First-principles data

1. Fe₄AlGe (0001) (space group P3m1): r2SCAN surface energy 1.5 J/m2
2. Sr4Fe6O13 (space group Iba2): HSE06 average volume per atom 13 Å³ per atom [measured: volume = 12.73 Å³/atom (diffraction)]